| Formula | Symmetry | System | measured | Functional | Remark | Result |
|---|---|---|---|---|---|---|
| hexagonal CrAs₂ | No. 194 | - | - | GGA-PBEsol | - | computed band gap 0.00 eV |
| K2SnHfSe4 | P2/m | +3.38% shear strain between [100] and [010] | - | r²SCAN | - | nearest-neighbor distance averaged over all atoms 2.866 Å; shortest Hf nearest-neighbour distance 2.667 Å; maximum first-shell Hf–neighbour separation r_max 2.764 Å |
| tetragonal SrMg₆In₂ | No. 123 | - | - | PET-OMat-S (machine-learned potential) | - | GH 14.54 GPa; Young's modulus (Voigt–Reuss–Hill average) 38.08 GPa; elastic constant C11 46.90 GPa; elastic constant C12 22.01 GPa; elastic constant C13 29.87 GPa; elastic constant C33 43.41 GPa |
| ScAlN2 | R-3m | +3% biaxial strain in the (0001) plane, other dimensions held | - | WC | - | computed minimum direct band gap 1.652 eV |
| tetragonal ordered GaP₀.₄As₀.₆ | No. 119 | - | GaP0.4As0.6 (alloy, F-43m): band gap = 1.91 eV (300 K) | HSE | - | computed minimum direct band gap 1.907 eV |
| monoclinic Ag₂ZnSiS₄ | No. 7 | +3% biaxial strain in the (010) plane | - | r²SCAN | without LO-TO splitting | highest-frequency Γ mode without LO–TO splitting 508 cm-1 |
| tetragonal NbPO₅ | No. 129 | - | - | r²SCAN | - | softest optical mode frequency at q = 0 (negative if unstable) -27.62 cm-1 |
| trigonal Cs₂PbMnBr₆ | No. 164 | - | - | GGA-PBEsol | - | GH 4.67 GPa; Young's modulus (Voigt–Reuss–Hill average) 12.08 GPa; elastic constant C11 20.27 GPa; elastic constant C12 6.68 GPa; elastic constant C13 2.94 GPa; elastic constant C33 22.18 GPa |
| rhombohedral MgCdHg₃S₅ | No. 160 | - | - | BEEF-vdW | - | V/N 26.6 Å³ per atom |
| orthorhombic MgCd₃SeS₃ | No. 38 | - | - | GGA-PBEsol | doubtful: two programs disagree under PBEsol | ⟨ε∞⟩ 6.139; long-wavelength index of refraction (isotropic average) 2.478 |
| orthorhombic YNbO₄ | No. 63 | - | YNbO4 (monoclinic fergusonite, C2/c): band gap = 4.55 eV (powder, UV-vis diffuse reflectance) | HSE | - | computed band gap 5.85 eV |
| triclinic InPS₃Se | No. 1 | +1.5% uniaxial strain along [001] | - | GGA-PBEsol | - | static dielectric constant ε0 10.1 |
| tetragonal TaPt₂Ni | No. 139 | - | - | r²SCAN | - | cell parameter a 3.853 Å; unit-cell edge length c 7.799 Å; ρ 18.06 g/cm3; nearest-neighbor distance averaged over all atoms 2.725 Å |
| chalcopyrite-type CuPN₂ | - | - | - | r²SCAN | without LO-TO splitting | highest-frequency Γ mode without LO–TO splitting 1027 cm-1 |
| BVO4 | I-4 | - | - | GGA-PBEsol | without LO-TO splitting | highest-frequency Γ mode without LO–TO splitting 1081 cm-1 |
| Li2GaBS4 | I-4 | - | - | GGA-PBEsol | - | electron band mass 0.47 mₑ |
| NiAl2 | Cmmm | - | - | optB86b-vdW | - | density of states N(E) averaged over approximately EF ± 0.2 eV 0.413 states/eV per atom |
| orthorhombic N | No. 20 | - | - | rVV10 | doubtful: two programs disagree under rVV10 | V/N 20.0 Å³ per atom |
| tetragonal Rb₂Cd₂F₄BrCl | No. 107 | - | - | vdW-DF3-opt2 | - | formation energy from the elements -2.17 eV atom⁻¹ |
| orthorhombic ScGe₂ | No. 63 | +2.4% uniaxial strain along [001] | - | GGA-PBEsol | - | softest optical mode frequency at q = 0 (negative if unstable) 84.85 cm-1 |
| rhombohedral Au₃GaAlSb₅ | No. 160 | - | - | r²SCAN+SOC | doubtful: it includes the strain energy of another functional's geometry | formation energy from the elements 0.01 eV atom⁻¹ |
| orthorhombic CsAg₂Br₃ | No. 71 | - | - | SevenNet-0+D3(BJ) (machine-learned potential) | - | formation energy from the elements -1.01 eV atom⁻¹ |
| Cr3N | P-6m2 | on the lattice of Co3N | - | r²SCAN | without LO-TO splitting | highest-frequency Γ mode without LO–TO splitting 640 cm-1 |
| cubic NbRhGe | No. 216 | - | - | vdW-DF-cx | - | computed minimum direct band gap 1.013 eV |